Calculated properties

| compound | symmetry | functional | V/N [Å^3/atom] | experimental value |
|---|---|---|---|---|
| MnNi5Zn4 | P4/mmm | r2SCAN | 11.7 | - |
| CsPuIrO6 | C2/m | r²SCAN+U | 16.9 | - |
| La2YbSnO6 | R-3 | r2SCAN | 14.6 | - |
| K3ScCr2S6 | C2/m | r2SCAN | 21.3 | - |
| C18H12N6O4Zn | C2 | r²SCAN+rVV10 | 10.2 | volume = 10.78 Å³/atom (293 K, diffraction) |
| Sr3IrZn | Pmmn | r2SCAN | 32.0 | - |
| RhPd2Ga8 | C2/m | r2SCAN | 16.2 | - |
| InMoF6 | Fm-3m | r²SCAN+U | 17.6 | - |